Calculated properties

Q: What does RPBE//r2SCAN+rVV10 give for the etch step (*Si)3Si• + HCl(g) → (*Si)3SiCl + H(g) (the dangling bond taking Cl from HCl) on Si(111), with one F on each top Si atom (1.15 nm² cell) (remark: r2SCAN+rVV10 missed its lab check on barriers; semilocal DFT tends to lower or remove radicals' barriers)?
A: The Ea from the adsorbed state is 0.91 eV, the ETS − E_separated reactants is 0.93 eV and the reverse activation energy from the adsorbed products is 0.22 eV.

Task: estimate the HSE06 on r2SCAN geometries result for an O atom (bonded to 1 In and 2 Ga at 1.80 to 2.17 Å) in amorphous indium gallium zinc oxide with an atomic ratio of In:Ga:Zn = 4:2:3 (quenched sample no. 2, free of defects) (remark: such values missed their lab check; a learned potential made the glass).
Answer: ¹⁷O quadrupolar coupling constant C_Q 5.22 MHz

Q: What does harmonic transition-state theory on r2SCAN+rVV10//rev-vdW-DF2 give for the reaction RuCl2* → RuCl* + Cl* on Ru/Si-terminated CsCl-type RuSi(110) (remark: the same calculation in rev-vdW-DF2 missed its lab check on barriers)?
A: The log10 k_fwd (s⁻¹) at 200 °C is 3.9, the log10 k_fwd (s⁻¹) at 300 °C is 5.5, the log10 k_fwd (s⁻¹) at 400 °C is 6.7 and the log10(k_rev/s⁻¹) at 300 °C, per site at unit coverages is 10.1.

Task: estimate the r2SCAN result for hexagonal CaPd5 (P6/mmm, #191).
Answer: lattice parameter along the a axis 5.295 Å and lattice constant c 4.424 Å
In experiments on it, a = 5.147, c = 4.224 Å (diffraction).

Task: estimate the r2SCAN+rVV10 result for the reaction Hf(OiPr)4 → C12H27HfO4* + H* (by C-H scission; Hf(OiPr)4 = tetraisopropoxohafnium) at a full inhibitor layer of aniline (bound by aniline → C6H6N* + ½ H2; 1.9 per nm²), less one molecule per cell, on clean (0001) surface of ruthenium (A = 1.57 nm² per cell).
Answer: length of the reacting C–H bond in the transition-state structure 1.54 Å, length of the reacting H–Ru bond in the transition-state structure 1.66 Å and length of the reacting C–Ru bond in the transition-state structure 2.40 Å

Q: What does ωB97X-D3(BJ) give for gaseous RuBr⁺ (quintet, cation of: ruthenium monobromide)?
A: The Ru–Br distance is 2.267 Å.

Q: What does scalar-relativistic r2SCAN give for the Ni–Ag pair (neutral atoms, isolated) (spin-polarized (unrestricted), lowest state found)?
A: The number of spin-up minus spin-down electrons with the atoms 0.3 Å apart is 1, the number of spin-up minus spin-down electrons with the atoms 0.35 Å apart is 1, the number of spin-up minus spin-down electrons with the atoms 0.4 Å apart is 3, the number of spin-up minus spin-down electrons with the atoms 0.45 Å apart is 1, the number of spin-up minus spin-down electrons with the atoms 0.5 Å apart is 1 and the number of spin-up minus spin-down electrons with the atoms 0.6 Å apart is 1.

Q: What does r2SCAN+rVV10//rev-vdW-DF2 give for Ti(cyclo[CCHCHCHCHCH])(C6H6) adsorbed on Al-terminated γ-TiAl(110) (remark: the same calculation in rev-vdW-DF2 missed its lab check; the slab's lower magnetic state isn't used)?
A: The formation energy w.r.t. Ti(s) + CH4(g) + H2(g) is 12.96 eV.

Task: estimate the r2SCAN+rVV10//rev-vdW-DF2 result for *MoOF3 → *MoF3 + *O over Mo(111) (remark: the same calculation in rev-vdW-DF2 missed its lab check).
Answer: ETS − EIS, with the adsorbed reactant as initial state 0.82 eV

Task: estimate the LC-ωPBE result for a near-interface Si DB (back bonds to 2 Si + 1 Ge) in nitrided SiO2/strained Si0.75Ge0.25(110) (lattice-matched to Si) (0.6 Å into the Si0.75Ge0.25 from interface 1, total charge 0, reaction: Si• + H2 → Si-H + H) (remark: one path at one site in one model; the released atom ends up bonded, not free; an end point may not be fully relaxed; the path dips below its end; the same calculation in HSE06 missed its lab check).
Answer: energy of the final state with respect to the neutral dangling bond plus free H2 0.70 eV

Task: estimate the B2GP-PLYP-D3(BJ)//ωB97X-D3(BJ) result for the gas-phase dissociative ionization e⁻ + PI3 → PI2 + I⁺ + 2 e⁻ (remark: not checked against measurements).
Answer: thermochemical threshold Eth(0 K) 12.13 eV

Task: estimate the r2SCAN+rVV10//rev-vdW-DF2 result for the reaction Ni(CH2CHCH2)(Cp)* → Ni(CH2CHCH)(Cp)* + H* on Si-terminated NiSi2(111) (remark: this method puts whole depositions too far uphill).
Answer: reaction energy at infinite separation of the adsorbed species -0.58 eV

Q: What does HSE06 give for F on N's site in a stack of monoclinic ZrO2(010) between TiN(001) electrodes with 5.5 more O per nm² (electrode surface layer at interface 1, local coordination 5×Ti, areal concentration 9.2×10¹³ cm⁻²) (remark: one site in one model; not checked against measurements)?
A: The formation energy at the metal gate Fermi level, chemical potentials from F2 and N2 molecules is -2.30 eV.

Task: estimate the rev-vdW-DF2 result for Al(C2H5)(EtCp) adsorbed on Al/Ir-terminated IrAl(110).
Answer: d_min(Al–Ir), adsorbate Al to surface Ir 2.53 Å, shortest aluminum-aluminum bond from adsorbate to surface 2.56 Å, d_min(C–Ir), adsorbate C to surface Ir 2.22 Å, d_min(C–Al), adsorbate C to surface Al 2.24 Å, d_max(Al-C) within the adsorbate 2.27 Å and r_max(C–C), adsorbate-internal bonds 1.54 Å

Q: What does HSE06-D3(BJ)//r2SCAN+rVV10 give for the reaction O-[C3H9Si]* + MoOCl4 → O-MoCl4(O[C3H9Si])* at a full inhibitor layer of (dimethylamino)trimethylsilane (bound by SiMe3(NMe2) + H* → SiC3H9* + C2H7N; 2.7 per nm²) on amorphous Al2O3 with 7.2 OH/nm² (A = 1.11 nm² per cell) (remark: not checked against measurements; an unconfirmed saddle; one patch of a glass that a learned potential made; the slab has a lower form)?
A: The energy of the transition state with respect to the separated reactants is 1.01 eV and the activation barrier relative to the adsorbed state is 1.88 eV.

Q: What does r2SCAN-D4//ωB97X-D3(BJ) give for the gas-phase silylation Ir(acac)(cod) + SiH4 → Ir(SiH3)(cod) + Hacac (Hacac: acetylacetone (enol), acac: acetylacetonate, cod: 1,5-cyclooctadiene) (remark: not checked against measurements)?
A: The relative enthalpy ΔH of the singlet TS in step 1 of 2 at 298 K (separated reactants as zero) is 14.5 kJ/mol.